| Formula | Space group | Case | Theory | Remark | Result | experiment |
|---|---|---|---|---|---|---|
| Ba2YZrO6 | C2/m | -1.2% biaxial strain in the (001) plane | r²SCAN | - | longest Zr–X distance (X = first-shell neighbor) 2.097 Å; out-of-plane strain ε⊥ for the (001) orientation 1.075 % | - |
| GaSn3C3N | Pm, No. 6 | - | B1WC | - | calculated VBM–CBM gap 1.47 eV | - |
| Pb2Zn2BiSbF2 | P4mm | - | HSE06 | - | formation energy from the elements -0.84 eV per atom | - |
| Ca2CdSe2F2 | P-4m2 | - | r²SCAN | doubtful: two programs disagree under PBEsol | optical anisotropy Δn (ne − no) -0.173 | - |
| Y-Pd-Ga compound YPdGa2 | R-3m, No. 166 | - | PBEsol | - | cell volume per atom 18.8 Å3/atom | - |
| ordered Ba0.75Sr0.25 | I4/mmm, No. 139 | - | r2SCAN+SOC | - | calculated VBM–CBM gap 0.00 eV | - |
| ruthenium aluminum silicide (Ru4Al3Si) | Pmmm, No. 47 | - | LAK | - | near-Fermi-level density of states (DOS, window half-width ≈ 0.2 eV) 0.647 states/eV per atom | - |
| SnAs | P63/mmc | - | HSE06 | - | near-Fermi-level density of states (DOS, window half-width ≈ 0.2 eV) 0.203 states/eV per atom | - |
| BaCu4As2 | Cmmm | - | PBEsol | - | cell volume per atom 17.7 Å3/atom | BaCu4As2 (R-3m): volume = 18.09 Å³/atom (diffraction) |
| niobium rhodium germanide (NbRh3Ge2) | P4/mmm, No. 123 | - | HSE06 | - | near-Fermi-level density of states (DOS, window half-width ≈ 0.2 eV) 0.527 states/eV per atom | - |
| Rb2Ra2SO2 | C2/m | - | PBEsol | - | cell volume per atom 31.4 Å3/atom | - |
| Mo-Cu compound MoCu2 | P6/mmm, No. 191 | - | HSE06 | without LO-TO splitting | highest optical phonon frequency at Γ 255 1/cm | - |
| AgLi2PS4 | I-42m, No. 121 | applied [100]–[001] shear of +2.25% | optB86b-vdW | - | calculated Eg^dir 2.521 eV | - |
| Ta2VSi2Ge | Cmmm, No. 65 | - | vdW-DF-cx | - | calculated VBM–CBM gap 0.00 eV | - |
| potassium sodium cadmium telluride (KNaCdTe2) | I-4m2, No. 119 | - | LDA | - | elastic stiffness constant C33 43.82 GPa; elastic stiffness constant C44 1.37 GPa; VRH Poisson's ratio 0.381 | - |
| strontium europium gold phosphide (SrEuAu2P2) | Imm2, No. 44 | - | HSE06 | - | calculated VBM–CBM gap 0.00 eV | - |
| Cs2Ga2As2O | C2/m, No. 12 | - | revPBE0 | - | calculated VBM–CBM gap 2.36 eV | - |
| In2PN | P3m1, No. 156 | - | r²SCAN | - | cell volume per atom 20.3 Å3/atom | - |
| rhombohedral Bi2Te3 | R-3m | at 3 GPa | PET-OMAD-S+D3(BJ) (machine-learned potential) | - | average lattice thermal conductivity at 300 K 4.552 W m-1 K-1; κph(300 K) perpendicular to the c axis 4.101 W m-1 K-1; lattice thermal conductivity κL along c at 300 K 5.455 W m-1 K-1; directionally averaged lattice thermal conductivity at 300 K without isotope scattering 4.600 W m-1 K-1 | Bi2Te3 (R-3m) at ambient pressure: thermal conductivity = 1.6 W/(m K) (300 K), thermal conductivity = 1.45 W/(m K) (single crystal, in the basal plane), thermal conductivity = 0.7 W/(m K) (along c, 300 K, lattice part) |
| ordered Sn0.5Ge0.5O2 | I-4m2, No. 119 | - | r²SCAN | - | cell volume per atom 12.0 Å3/atom | - |
| Lu4Se3S3 | Pmc21 | - | PBEsol | - | orientationally averaged effective hole mass (harmonic average) 0.895 m_e; G_Hill 37.82 GPa; VRH Young's modulus 97.19 GPa; VRH Poisson's ratio 0.285; longitudinal acoustic velocity (polycrystalline average) 3.940 km/s | - |
| Ga5Al3Sb4As4 | Amm2, No. 38 | uniaxial strain ∥ [100]: -1.5% | r²SCAN | - | strain energy 1.918 meV/atom; uniaxial tensile stress (negative in compression) -1.599 GPa | - |
| titanium tin oxide (TiSn3O8) | C222, No. 21 | - | PET-OMat-S+D3(BJ) (machine-learned potential) | - | energy relative to the composition-weighted average of TiO2 and SnO2 in their I41/amd forms 22.40 meV/atom | - |
| CsCl-type RhIn | Pm-3m, No. 221 | - | r2SCAN+rVV10 | - | calculated VBM–CBM gap 0.00 eV | - |
| silver zinc lead telluride (Ag2ZnPbTe4) | I-4, No. 82 | - | SevenNet-l3i5 (machine-learned potential) | without LO-TO splitting | highest optical phonon frequency at Γ 157 1/cm | - |
| CaZr2Pd2 | I4/mmm | - | PET-OMAD-S (machine-learned potential) | - | frequency of the lowest Γ-point optical mode (negative values denote imaginary frequencies) 103.7 1/cm | - |
| LaNbO4 | I41/a | - | r²SCAN | - | formation energy from the elements -3.49 eV per atom | - |
| Bi2OS2 | P4/nmm | +6.75% shear strain between [001] and [100] | HSE06+D3 | - | calculated VBM–CBM gap 1.11 eV | unstrained Bi2OS2 (tetragonal layered, CeOBiS2 type, P4/nmm): band gap = 0.99 eV (powder, diffuse reflectance) |
| alpha-gallium sesquioxide | - | under biaxial strain of -3.6% in the (10-10) plane | r²SCAN | - | cell volume per atom 9.3 Å3/atom | unstrained Ga2O3 (C2/m): volume = 10.44 Å³/atom (273 K, diffraction) |
| lithium lanthanum selenide (LiLaSe2) | P-3m1, No. 164 | - | r²SCAN | - | average electron effective mass 0.72 m_e | - |
| ordered MgS0.6Se0.4 | Cm, No. 8 | - | vdW-DF2 | - | calculated VBM–CBM gap 2.61 eV | - |
| strontium zirconium trioxide | R3c, No. 161 | - | DD-RSH-CAM | - | calculated Eg^dir 6.901 eV | - |